Simulation summary

| Compound | Space group | Case | Functional | Remark | Result |
|---|---|---|---|---|---|
| KCa2Ta3O10 | P21/m | - | DFT-HSE06 | - | calculated E_g 4.3 eV |
| CrPt4Ga2 | P-1 | (010) surface | RPBE | - | RPBE ΔE_ads(*H) -0.15 eV; energy of adsorption of OH (GGA-RPBE) 0.07 eV; E_ads(H) − E_ads(OH) (RPBE) -0.22 eV |
| C6 Pb2 Zr7 | R-3m, no. 166 | - | DFT-r2SCAN | - | formation energy -0.8 eV/atom |
| Al2 Mg1 Te4(110) surface | I-4, no. 82 | - | r2SCAN+rVV10 | - | surface energy σ 0.6 J/m2 |
| Cs2 H6 Na1 Y1 | Fm-3m, no. 225 | - | an estimate of Ce³⁺'s light (PBEsol ΔSCF and a learned potential's force constants) | - | estimated Ce³⁺ Stokes shift 0.24 eV; estimated PL linewidth of each Ce(III) doublet component at T = 300 K 311 meV |
| Br1 C6 S2 Sc6 Ta3 | P-3m1, no. 164 | - | a calculation of the electrons' pair interaction (RPA screening on LDA's bands, with Morel-Anderson retardation) | - | renormalized Coulomb parameter μ* at a phonon frequency of 25 meV 0.09 |
| C3 Tc2 Zr2(31-1) surface | C2/m, no. 12 | - | RPBE | on (31−1), C next to C, Tc and Zr, O to Zr | activation barrier E_a for CO(ads) dissociation calculated with the RPBE functional 1.26 eV; E_TS for CO dissociation in RPBE -0.07 eV |
| O4 Pb1 Sn1 | Pbcn, no. 60 | - | DFT-r2SCAN | - | atomic volume 13 A^3/atom |
| Al4 Ba1 La3 O12 | Im-3m, no. 229 | - | DFT-r2SCAN | - | shear modulus G 100 GPa; elastic modulus (E) 258 GPa |
| H2 O2 Zn2 | Pmn21, no. 31 | - | DFT-r2SCAN | - | atomic volume 11 A^3/atom |
| In13Ge2B2As15S64 | P1 | - | r2SCAN+rVV10 | - | formation energy -0.3 eV/atom |
| FeCoGa6 | Cmmm | - | DFT-r2SCAN | - | bulk modulus 113 GPa |